Compound; Symmetry; Case; Theory; Remark; Result; measured
orthorhombic Ga3 Hf2 Ir3 Mg3 Ti1; Imm2; +1.2% biaxial strain in the (001) plane; PBEsol; doubtful; static dielectric constant κ 36.3; -
monoclinic barium dicarbide; C2/m; on the lattice of CaC2; vdW-DF3-opt1; doubtful: a control may not isolate what it is meant to, or may not be quite as described; lowest q = 0 optical phonon frequency ν_opt (minus sign if imaginary) 45.83 cm-1; -
rhombohedral B3 V1; R-3m; -; vdW-DF3-opt1; -; E_form -0.41 eV atom⁻¹; -
tetragonal Ni1 Ta2 W1; P4/mmm; -; HSEsol; without LO-TO splitting; maximum zone-center phonon frequency (no LO-TO splitting) 216 cm-1; -
monoclinic Li1 Lu2 O6 Ru1; P2_1/c; -2.4% uniaxial strain along [010]; HSE06; -; lowest q = 0 optical phonon frequency ν_opt (minus sign if imaginary) 59.93 cm-1; -
HfSn2S3Se3; R3; -; MACE-MPA-0+D3(BJ) (machine-learned potential); without LO-TO splitting; maximum zone-center phonon frequency (no LO-TO splitting) 299 cm-1; -
orthorhombic In3 Pd1 Pt2 Zn3 Zr3; Imm2; at 5 GPa; optB88-vdW; -; DOS near E_F (about ±0.4 eV) 0.364 states/eV per atom; -
tetragonal Fe1 Pd5 Ru2; I4/mmm; -; HSEsol; not the ground state; total magnetic moment per atom 1.23 μB per atom; -
trigonal As2 Ga3 In1 N2; P3m1; -; PET-OMat-S (machine-learned potential); without LO-TO splitting; maximum zone-center phonon frequency (no LO-TO splitting) 560 cm-1; -
Nb2VB4; Immm; -; PBEsol; without LO-TO splitting; maximum zone-center phonon frequency (no LO-TO splitting) 921 cm-1; -
trigonal tristrontium diarsenide; P-3m1; -; PBEsol; -; compression modulus 36 GPa; -
tetragonal Ag1 Ni1 Ru2; P4mm; -; PBEsol; without LO-TO splitting; maximum zone-center phonon frequency (no LO-TO splitting) 243 cm-1; -
dolomite-type BaB2SnO6; -; -; r2SCAN; -; "average ε_∞ 3.044; directionally averaged long-wavelength refractive index 1.745; Δn (n_e − n_o) -0.102"; -
tetragonal As4 Cd1 Si2 Zn1; I-4; -; TPSS; doubtful: it includes the strain energy of another functional's geometry; E_form -0.12 eV atom⁻¹; -
trigonal Cd1 Pb1 S3 Sn1; P3m1; -; PBEsol; -; m_h* (harmonic average over directions) 0.436 mₑ; -
hexagonal Al1 Cu1 Zr1; P-6m2; -; SevenNet-0 (machine-learned potential); doubtful; "c44 44.90 GPa; highest phonon frequency at q = 0 for the cell used in the calculation 286.9 cm-1; VRH Poisson's ratio 0.357; v_L (polycrystal) 5.256 km/s; transverse sound velocity v_t of the polycrystalline aggregate 2.479 km/s; Debye temperature derived from elastic moduli 323.0 K"; -
rhombohedral Mg3 S3 Se2 Zn2; R3m; -1.5% uniaxial strain along [1-100]; PBEsol; -; mean strain normal to the load axis 0.501 %; -
Rb4SSe; R-3m; -; PET-OMAD-S+D3(BJ) (machine-learned potential); -; "G_H 6.65 GPa; VRH-averaged elastic modulus E 17.84 GPa; c11 26.96 GPa; c12 14.79 GPa; c13 14.97 GPa; c33 26.54 GPa"; -
cubic magnesium dioxide; -; -; SevenNet-0 (machine-learned potential); without LO-TO splitting; maximum zone-center phonon frequency (no LO-TO splitting) 741 cm-1; -
BaAuCu; P-6m2; -; BLYP; -; "c13 32.86 GPa; c33 66.13 GPa; c44 21.91 GPa; VRH Poisson's ratio 0.323; v_L (polycrystal) 3.139 km/s; transverse sound velocity v_t of the polycrystalline aggregate 1.606 km/s"; -
tetragonal As4 Cd2 Si1 Sn1; I-42m; +1.2% uniaxial strain along [100]; MACE-MPA-0 (machine-learned potential); without LO-TO splitting; maximum zone-center phonon frequency (no LO-TO splitting) 326 cm-1; -
monoclinic P1 S2 Se2 Tl1; C2; -; PBEsol; -; volume per atom 26.1 Å3/atom; -
rhombohedral Co1 Ni2 Pd1; R3m; +2.4% biaxial strain in the (0001) plane; rMS-RPBEl; -; "DOS near E_F (about ±0.2 eV) 1.144 states/eV per atom; average band velocity magnitude at E_F 2.961 10⁵ m/s; spin polarization near the Fermi level -69.29 %; max. atomic spin moment m_s 1.966 μB"; -
tetragonal Cd3 Pb1 Se4; I-42m; -; MS1; -; average electron effective mass 0.55 mₑ; -
orthorhombic F3 K1 Li2; Immm; -; PBEsol; -; "lowest q = 0 optical phonon frequency ν_opt (minus sign if imaginary) 126.3 cm-1; average ε_∞ 2.074; κ_l,avg (300 K) 3.128 W/m·K; Tr(κ_L)/3 at room temperature with zero isotopic mass variance 3.141 W/m·K; directionally averaged long-wavelength refractive index 1.440"; -
Cs2PuCl6; P-3m1; +2.4% biaxial strain in the (11-20) plane, other dimensions held; HSE06; -; max. atomic spin moment m_s 4.246 μB; -
CsCl-type RhZr; -; -; AM05; -; volume per atom 17.2 Å3/atom; volume = 17.24 Å³/atom (diffraction)
tetragonal Au2 Co1 O2 S2 Sr2; I4/mmm; -; MACE-MPA-0 (machine-learned potential); -; "G_H 28.48 GPa; VRH-averaged elastic modulus E 75.52 GPa; c11 120.7 GPa; c12 73.48 GPa; c13 43.68 GPa; c33 99.58 GPa"; -
RbCs2Bi; Fm-3m; -; PBEsol; -; volume per atom 48.3 Å3/atom; -
monoclinic Ag1 Al1 Se1 Te1; Pm; -; PBEsol; -; theoretical E_g 0.00 eV; -
2H-CuAlO2; P63/mmc; -1% biaxial strain in the (11-20) plane; r2SCAN; -; "lowest q = 0 optical phonon frequency ν_opt (minus sign if imaginary) 70.71 cm-1; κ_l,avg (300 K) 69.16 W/m·K; in-plane (⊥ c) lattice thermal conductivity at room temperature 60.94 W/m·K; κ_L,c(300 K) 85.59 W/m·K; Tr(κ_L)/3 at room temperature with zero isotopic mass variance 70.33 W/m·K"; unstrained CuAlO2 (delafossite, R-3m): thermal conductivity = 3.5 W/(m K) (298 K, bulk material), thermal conductivity = 3.5 W/(m K) (298 K)
cubic Al1 Ba1 Pt4; F-43m; -; r2SCAN; -; lowest q = 0 optical phonon frequency ν_opt (minus sign if imaginary) -88.18 cm-1; -